Calculated properties

Formula; Space group; Case; Functional; Result; lab value
Ga6O; R-3m; -; MACE-MPA-0 (machine-learned potential); frequency of the lowest Γ-point optical mode (negative values denote imaginary frequencies) 63.57 cm-1; -
Rh5InAl4; P4/mmm; -; r²SCAN; "cell parameter a 2.972 Å; cell parameter along the c axis 15.71 Å; mass per unit volume 8.824 g/cm^3; mean nearest-neighbour (NN) spacing 2.583 Å"; -
MoGe2; P6222; +1.5% biaxial strain in the (0001) plane; PET-OMAD-S (machine-learned potential); mean atomic volume 15.1 Å³ per atom; unstrained MoGe2 (Pnma): volume 15.65 Å³/atom (diffraction)
P4Te3; R-3m; -; r²SCAN+D3(BJ); mean atomic volume 22.3 Å³ per atom; -